We ran DFT-r2SCAN on the (112) face of Mn<sub>5</sub>FeGe<sub>2</sub> (manganese iron germanide) [P-4m2, no. 115] and found that its WF is 4.4 eV.
When alpha-As2Te3 [C2/m] is calculated with DFT-HSE06, the theoretical min. direct gap is 0.88 eV. When As2Te3 (C2/m) is measured, the band gap is 0.46 eV (alpha, monoclinic).